DFT results

ordered Ge₀.₅Si₀.₅O₂ (Cmmm) by r2SCAN → electron effective mass 0.36 m_e
TaAl₃ (tantalum trialuminide) (Cmmm) by EAM (force field) (remark: doubtful: it relaxed to a cell whose proportions differ from the given one's by over 8%) → volume 17.3 Å³/atom [measured: TaAl3 (I4/mmm): volume 15.75 Å³/atom (293 K, diffraction)]
Ba₂ZrNbO₆ (P4/mmm), (100) biaxial strain, ε = -2.4% by PET-OMAD-S (machine-learned potential) → volume 13.6 Å³/atom
TaNbC (P3m1), (101̄0) biaxial strain, ε = +1.5% by PET-OMat-S (machine-learned potential) → energy relative to the unstrained cell 8.133 meV/atom, mean in-plane stress, positive in tension 5.864 GPa
CuPt-ordered GaP₀.₅As₀.₅ by PBE+SOC → calculated band gap 0.64 eV [measured: GaP0.5As0.5 (alloy, F-43m): band gap 2.0 eV (300 K)]
Na₄Ag₄SeSTe₂ (I4mm), (001) biaxial strain, ε = +2.4% by PET-OMat-S+D3(BJ) (machine-learned potential) → energy relative to the unstrained cell 4.575 meV/atom, mean in-plane stress, positive in tension 1.306 GPa
α-quartz SiO2 (P3121), +1.5% biaxial strain in the (0001) plane by PET-OMAD-S (machine-learned potential) (remark: without LO-TO splitting) → highest zone-center phonon 1127 cm-1 [measured: unstrained SiO2 (P3221): highest zone-centre phonon 1157 cm⁻¹ (1.5 K, infrared reflectivity fit)]
GeSb₂SeTe₃, sheet by SCAN → electron effective mass 0.10 m_e
ordered SrS₀.₂₅Se₀.₇₅ (R3̄m), under uniaxial strain of +1% in the [112̄0] direction, other dimensions fixed by PBE → mean distance to the nearest neighbour 3.111 Å, shortest distance from Sr to its first shell of neighbours 3.067 Å, longest distance from Sr to its first shell of neighbours 3.153 Å
MgI₂ (magnesium iodide), sheet by PBE+D3(BJ) → ionization potential 6.34 eV
K₂CaH₂Br₂ (P4/mmm) by LDA (VWN) → calculated band gap 3.19 eV
Pt (Fm-3m) by PBEsol → density of states within about 0.2 eV of the Fermi level 1.764 states/eV per atom, mean Fermi velocity 4.380 10⁵ m/s, shear modulus (Hill average) 63.37 GPa, Young's modulus (Hill average) 177.2 GPa, elastic constant C11 358.1 GPa, elastic constant C12 254.3 GPa [measured: shear modulus 61 GPa (fcc, commercial purity), Young's modulus 172 GPa (in tension), C11 348.7 GPa (single crystal, 300 K, inelastic X-ray scattering), C12 250.7 GPa (fcc, 298 K)]
HfO2 (P42/nmc), +0.8% biaxial strain in the (001) plane by PBEsol (remark: without LO-TO splitting) → highest zone-center phonon 658 cm-1 [measured: unstrained HfO2 (P21/c): highest zone-centre phonon 773 cm⁻¹ (Raman scattering)]
Cu₂AgF₃ (P3̄m1) by PBE+U (remark: doubtful) → density of states within about 0.2 eV of the Fermi level 0.438 states/eV per atom, spin polarisation near the Fermi level -81.94 %
HgZnSSe (P3m1), (112̄0) biaxial strain, ε = +0.5% by Stillinger-Weber (force field) → energy relative to the unstrained cell 0.387 meV/atom, mean in-plane stress, positive in tension 0.525 GPa
rock-salt TiN (Fm-3m), +1% biaxial strain in the (001) plane by PBE → volume 9.8 Å³/atom [measured: unstrained TiN (Fm-3m): volume 9.49 Å³/atom (diffraction)]
CdSnO₂ (P4mm), using the MgSnO₂ cell parameters by r2SCAN+rVV10 → electron effective mass 0.33 m_e
Ba₃HfTi₂O₉ (Pmm2) by SCAN (remark: doubtful: it includes the strain energy of another functional's geometry) → formation energy -3.58 eV/atom
TiSe₂O₆ (P2₁/c), (100) biaxial strain, ε = +1.5% by PBE (remark: without LO-TO splitting) → highest zone-center phonon 863 cm-1
RhCu₅Al₂ (R3̄m) by BLYP → density of states within about 0.2 eV of the Fermi level 0.316 states/eV per atom
TiWCO (R3m) by PBEsol → density of states within about 0.2 eV of the Fermi level 0.245 states/eV per atom, mean Fermi velocity 6.133 10⁵ m/s
CoGe (R-3m), +1% biaxial strain in the (11-20) plane by PBEsol → volume 12.4 Å³/atom
Cr₂AlNbTe₆ (R3) by PET-OMat-S (machine-learned potential) → lowest optical phonon at the zone centre (negative if imaginary) 38.83 cm⁻¹
YGa₂ (P6/mmm) by PBEsol (remark: without LO-TO splitting) → highest zone-center phonon 275 cm-1